First-principles data

Crystal	Symmetry	Case	Method	Remark	Result	expt.
Al₈N₂P₄SbAs	Fmm2	-	MN12-SX	-	calculated lowest direct band-gap energy E_dir 1.199 eV	-
C₈H₁₀N₂O₃	Cc	-	HSE06+D3(BJ)	-	calculated lowest direct band-gap energy E_dir 3.663 eV	-
NbAs₂	C2/m	+1.2% biaxial strain in the (001) plane	PBE0	doubtful	calculated lowest direct band-gap energy E_dir 0.673 eV	-
BaTiAs₂O₈	P3̄	+1.5% biaxial strain in the (0001) plane	hybrid DFT (HSE06)	-	calculated lowest direct band-gap energy E_dir 4.720 eV; strain energy 1.031 meV atom⁻¹; half-trace of the in-plane stress tensor (compression negative) 0.913 GPa	-
Cu₂GaAlS₄	I4̄	-1.5% uniaxial strain along [110]	hybrid DFT (HSE06)	-	calculated lowest direct band-gap energy E_dir 2.686 eV; hole effective mass (harmonic mean over directions) 0.650 m0; strain energy 1.392 meV atom⁻¹	-
PbCd₃SeTe₃	Pmm2	-	B3LYP	-	calculated lowest direct band-gap energy E_dir 2.602 eV	-
ScCuHfSe₄	Imma	-	PBEsol0	-	calculated lowest direct band-gap energy E_dir 1.202 eV	-
Al₄PAsSb₂	I4̄2m	-	evGW0@r2SCAN	-	calculated lowest direct band-gap energy E_dir 1.756 eV	-
GeBi₆Te₁₀	R3̄m	-3.6% biaxial strain in the (0001) plane	revPBE0	-	calculated lowest direct band-gap energy E_dir 1.883 eV	-
InSbTe₃	Cmc2₁	-	PBEsol0	-	calculated lowest direct band-gap energy E_dir 1.685 eV	-
tetragonal CHN	I4mm	at 0.5 GPa	mBJ	-	calculated lowest direct band-gap energy E_dir 7.979 eV	-
C6H2F4	P21/c	at 6 GPa	r2SCAN+D3(BJ)	-	calculated lowest direct band-gap energy E_dir 4.312 eV	-
Hf2SnSiO8	P2/m	-	DD-RSH-CAM	-	calculated lowest direct band-gap energy E_dir 5.298 eV	-
InGaS₂Se	Cm	-	HSE12	-	calculated lowest direct band-gap energy E_dir 1.778 eV	-
PbGe₂Si₃N₈	Pm	-	DFT (PBEsol)	-	calculated lowest direct band-gap energy E_dir 1.465 eV	-
C₁₈H₁₂BrN₃O₃	P1̄	-	HSE06+D3	-	calculated lowest direct band-gap energy E_dir 3.088 eV	-
BaCa₂GaO₄F	I4/mcm	-	DD-PBE0	-	calculated lowest direct band-gap energy E_dir 6.923 eV	-
Pb₃In₂O₅Se	P4/mmm	-	SCAN0	-	calculated lowest direct band-gap energy E_dir 2.090 eV	-
LiSr₄TaNb₂O₁₂	I4/mmm	-	GW (G0W0 from r2SCAN)	-	calculated lowest direct band-gap energy E_dir 4.486 eV	-
C₉H₈INO₂S	P1̄	at 1.5 GPa	DFT (LDA)	-	calculated lowest direct band-gap energy E_dir 2.741 eV	-
Na₂PbHfSe₄	P2/m	-	hybrid DFT (HSE06)	-	calculated lowest direct band-gap energy E_dir 1.162 eV	-
Sr₂C₃	Pnnm	-	hybrid DFT (HSE06)	-	calculated lowest direct band-gap energy E_dir 2.358 eV; hole effective mass (harmonic mean over directions) 1.388 m0	-
In₃Al₃P₂Sb₃As	P1	on the lattice of In3Ga3P2Sb3As	DFT (r2SCAN)	-	calculated lowest direct band-gap energy E_dir 0.852 eV	-
MgPbMo2O8	I-4	-	DFT (r2SCAN)	-	calculated lowest direct band-gap energy E_dir 2.716 eV	-
MoSe₂	P6̄m2	at 2 GPa	GW (G0W0 from PBEsol)	-	calculated lowest direct band-gap energy E_dir 1.839 eV; median optical excitation energy 4.232 eV	MoSe2 (2H, P63/mmc) at ambient pressure: smallest direct gap 1.69 eV (single crystal, 77 K, A exciton series limit, E perpendicular to c, exciton absorption series)
Li3NbO4	P2/c	-	RS-DDH	-	calculated lowest direct band-gap energy E_dir 6.408 eV	-
TiMnO₃-II	-	at 10 GPa	DFT (PBEsol)	-	calculated lowest direct band-gap energy E_dir 0.661 eV	-
CTe₂	Cmce	-	r2SCAN+D3(BJ)	-	calculated lowest direct band-gap energy E_dir 1.029 eV	-
β-MgMoO₄	-	+4.5% uniaxial strain along [100], other dimensions held	hybrid DFT (HSE06)	-	calculated lowest direct band-gap energy E_dir 5.325 eV; strain energy 11.46 meV atom⁻¹; longitudinal stress in uniaxial tension (+) or compression (−) 6.159 GPa	MgMoO4 (C2/m): optical gap 4.97 eV (the energy at which the edge's Urbach tails converge, from 100 to 500 K, by optical absorption, on a single crystal)
Ca₆SnSiO₂	P4/mmm	-1.2% biaxial strain in the (110) plane	r2SCANh	-	calculated lowest direct band-gap energy E_dir 0.433 eV	-
Sc₂ZnSnN₄	Pm	-	HSE12s	-	calculated lowest direct band-gap energy E_dir 2.246 eV	-
C₂H₆Cd	P2₁/c	at 4 GPa	r2SCAN+D3(BJ)	-	calculated lowest direct band-gap energy E_dir 4.297 eV	-